HSE predicts that Ba2LaLuGa2O8 [P2_1, no. 4] has a theoretical band-gap energy of 5.23 eV.
r²SCAN gives Li3BaYMg2Sb4 [P2_1/m, no. 11] a theoretical band-gap energy of 0.72 eV.
HSE gives AuRhS2 [Pmmm, no. 47] a theoretical band-gap energy of 0.00 eV.
HSE gives AgCdTiNbO6 [R3, no. 146] a theoretical band-gap energy of 3.62 eV.
r²SCAN gives LiVRuSi [F-43m, no. 216] a theoretical band-gap energy of 0.34 eV.
DD-r2SCANH with spin-orbit coupling predicts that defect chalcopyrite ZnIn2Te4 has a theoretical band-gap energy of 1.64 eV. In experiments on it, the band gap is 1.4 eV (indirect, photoconductivity).
r2SCAN+rVV10 gives CdCl2-type CdBr2 a theoretical band-gap energy of 3.39 eV. Experiment gives it a band gap of 4.5 eV.
G0W0 with spin-orbit coupling predicts that cubic Mg2Ge has a theoretical band-gap energy of 0.69 eV. Measurements on it find a band gap of 0.54 eV (polycrystal).
HSE predicts that Ag3TaTe4 [P-43m, no. 215] has a theoretical band-gap energy of 1.90 eV.
HSE gives Nd(OH)3 [P6_3/m, no. 176] (remark: 4f levels left out) a theoretical band-gap energy of 5.46 eV.
HSE gives ZnSi6P2 [I4_1/amd, no. 141] a theoretical band-gap energy of 0.71 eV.
HSE predicts that ordered Mg0.25Zn0.75S [I-42m, no. 121] has a theoretical band-gap energy of 3.67 eV. Experimentally, Mg0.25Zn0.75S (alloy, P63mc) has a band gap of 3.95 eV (film, 300 K, optical transmission).